Calculated properties

## ZnS in P3m1, trigonal
DFT-HSE06 results
volume: 20.0 Å³/atom
experiment: ZnS (4-layer polytype, P63mc): volume = 19.81 Å³/atom (diffraction)

## C2Cl4N3P in Cmcm, at 4 GPa
PET-MAD-S 1.6+D3(BJ) (machine-learned potential) results
volume: 16.2 Å³/atom

## LaCe5IrSe2 in Amm2
DFT-PBEsol results
volume: 23.7 Å³/atom

## WMo4Ni in P3m1
DFT-PBEsol results
volume: 14.9 Å³/atom

## Co₂Pt₃Ni₂ in R3m, rhombohedral
DFT-PBEsol results
volume: 12.7 Å³/atom

## FeOBr in P2/c, monoclinic
LDA+U results
volume: 17.0 Å³/atom

## PtAgCu₂Al₆ in P3m1, trigonal
r2SCAN+rVV10 results
volume: 15.6 Å³/atom

## HfTa3Cr4 in P4/mmm
DFT-PBEsol results
volume: 14.7 Å³/atom

## Ba₂LuBiO₆ in P4/mmm, tetragonal, P4/mmm order with 67% unlike pairs
MACE-MPA-0 (machine-learned potential) results
volume: 16.0 Å³/atom

## Fe₃Ge in Pm3̄m, cubic, spins parallel
DFT-PBEsol results
volume: 11.5 Å³/atom
experiment: Fe3Ge (P63/mmc): volume = 12.21 Å³/atom (diffraction)

## Mg₂ScVO₆ in R3, rhombohedral
SevenNet-l3i5 (machine-learned potential) results
volume: 10.8 Å³/atom

## tetragonal CaTiO₃ in I4/mcm, tetragonal, +1.6% uniaxial strain along [100]
PET-OMAD-S (machine-learned potential) results
volume: 11.1 Å³/atom
experiment: unstrained CaTiO3 (I4/mcm): volume = 11.76 Å³/atom (298 K, diffraction)

## Ag2GeS3 in Cc
DFT-PBEsol results
volume: 21.5 Å³/atom
experiment: Ag2GeS3 (Cmc21): volume = 22.06 Å³/atom (diffraction)

## KRbLiHgF6 in P42/mmc
DFT-r2SCAN results
volume: 14.7 Å³/atom

## UIr₆Ge₆ in P6/mmm, hexagonal
DFT-HSE06 results
remark: not the ground state
volume: 15.9 Å³/atom

## CuAg₅Sn₂ in Pm, monoclinic, -1.5% uniaxial strain along [001]
DFT-PBEsol results
volume: 17.4 Å³/atom

## Co₂B₃ in P6₃/mmc, hexagonal
MACE-MPA-0 (machine-learned potential) results
remark: doubtful: it relaxed to a cell whose proportions differ from the given one's by over 8%
volume: 7.9 Å³/atom

## In2Se3S2 in Cm
rev-vdW-DF2 results
volume: 25.7 Å³/atom

## Ag₂CdSnSTe₃ in Cm, monoclinic, Cm order with 67% unlike pairs
DFT-PBEsol results
volume: 30.2 Å³/atom

## CrZn₃ in I4/mmm, tetragonal, spins alternating (100) planes
DFT-PBEsol results
volume: 13.6 Å³/atom

## La3Ga4 in Immm
DFT-r2SCAN results
volume: 26.3 Å³/atom

## ScTiTaO₆ in P3̄1c, trigonal
DFT-r2SCAN results
volume: 11.4 Å³/atom

## CdS in P42/mnm
GAM results
volume: 28.3 Å³/atom
experiment: CdS (F-43m): volume = 24.81 Å³/atom (diffraction)

## La2Cu2O5 in Pbam, +1.2% biaxial strain in the (001) plane
DFT-PBEsol results
volume: 12.2 Å³/atom
experiment: unstrained La2Cu2O5 (Pbam): volume = 12.52 Å³/atom (296 K, diffraction)

## Mn₂Co₄AlGe in P4/mmm, tetragonal, +1.5% uniaxial strain along [001]
PET-OMat-S (machine-learned potential) results
volume: 11.7 Å³/atom

## Cs2AuBi in Cmcm
PET-OMat-S (machine-learned potential) results
volume: 46.5 Å³/atom

## Ag₄Si₃ in I4mm, tetragonal
MACE-MPA-0 (machine-learned potential) results
volume: 16.7 Å³/atom

## MgGa₂O₄ in Cmce, orthorhombic
DFT-PBEsol results
volume: 10.9 Å³/atom

## beta-PbO in Pbcm, at 1 GPa
rev-vdW-DF2 results
volume: 18.9 Å³/atom
experiment: PbO (Pbcm) at ambient pressure: volume = 19.30 Å³/atom (diffraction)

## Ta₂O₅ in C2/m, monoclinic, +0.8% uniaxial strain along [001]
DFT-HSE06 results
volume: 18.1 Å³/atom
experiment: unstrained Ta2O5 (Pmmm): volume = 12.73 Å³/atom (diffraction)

## Ga₂Se₂Te in I4₁md, tetragonal, -1.5% biaxial strain in the (001) plane
DFT-PBEsol results
volume: 27.6 Å³/atom
experiment: unstrained Ga2Se2Te (I41md): volume = 28.26 Å³/atom (diffraction)

## Ni₃Ga₂Se₂ in R3̄m, rhombohedral
DFT-r2SCAN results
volume: 15.2 Å³/atom